Simulation summary

DFT-LDA predicts that cubic V4GaS8 has a calculated bandgap of 0.00 eV. When it is measured, the band gap is 0.2 eV (single crystal, 300 K, extrapolation of the optical conductivity edge).
HSE03 gives a nanosheet of GeBi2Te4 (space group R-3m) (1-layer-thick film) a calculated bandgap of 1.27 eV. Experimentally, bulk GeBi2Te4 (R-3m) has a band gap of 0.18 eV.